First-principles data

NaLi2InP2 [P-3m1]
functional: DD-RSH-CAM
calculated direct band gap: 1.290 eV

antifluorite dimagnesium silicide, (001) in-plane biaxial strain of +2%, no out-of-plane cell relaxation
functional: DFT-HSE06
calculated direct band gap: 2.238 eV
E_strained − E_unstrained: 7.716 meV per atom
⟨σ_∥⟩ (tension positive): 2.792 GPa
experiment: unstrained Mg2Si (fluorite, Fm-3m): smallest direct gap 2.1 eV (Γ15 to Γ1 transition, from optical spectra)

strontium zincate (SrZnO2) [R-3m], (10-10) in-plane biaxial strain of +2%, no out-of-plane cell relaxation
functional: DFT-HSE06
calculated direct band gap: 4.343 eV
experiment: SrZnO2 (Pnma): band gap 3.95 eV (nanostructure, optical absorption edge)

BeMg3Se4 [I-42m], at the lattice parameters of BeMg3S4
functional: B3LYP+SOC
calculated direct band gap: 4.207 eV

MgSe2Sn [R-3m]
functional: r2SCAN0
calculated direct band gap: 1.666 eV

half-Heusler RhSbTi
functional: vdW-DF
calculated direct band gap: 1.501 eV

Mg5Se4Te [R3m]
functional: BEEF-vdW
calculated direct band gap: 1.614 eV

AgZnAlS3 [Cm]
functional: evGW0@r2SCAN
calculated direct band gap: 2.881 eV

GeSiC2 [P-6m2], at 3 GPa
functional: rev-vdW-DF2
calculated direct band gap: 1.472 eV

GeSi3 [I-42d], -3% axial strain in the [100] direction
functional: LC-ωPBE
calculated direct band gap: 5.173 eV
E_strained − E_unstrained: 8.130 meV per atom
uniaxial stress (tension positive): -4.227 GPa

AgBO2 [I-42d]
functional: r2SCANh
calculated direct band gap: 2.994 eV

CsIO6Ti [P312]
functional: DFT-HSE06
calculated direct band gap: 3.665 eV

hafnium zirconate (HfZrO4) [Pc], under biaxial strain of -1% in the (001) plane
functional: MN15-L
calculated direct band gap: 5.046 eV

Ag3AuS2 [R-3m]
functional: DFT (LDA)
calculated direct band gap: 1.656 eV

BrCl5LuNa3 [P1]
functional: HISS
calculated direct band gap: 6.853 eV
harmonic average of the effective mass of holes over crystal directions: 2.418 m0
G_H: 10.10 GPa
VRH Young's modulus: 26.18 GPa
Poisson's ratio (Voigt–Reuss–Hill average): 0.295
aggregate compressional wave velocity V_P: 3.364 km/s

WO3 [Pm-3m], +2.25% shear strain between [001] and [110]
functional: HISS+SOC
calculated direct band gap: 3.204 eV
E_strained − E_unstrained: 1.762 meV per atom
tangential stress: 1.885 GPa
experiment: unstrained WO3 (P21/c): smallest direct gap 3.5 eV (direct optical gap, photoelectrochemical)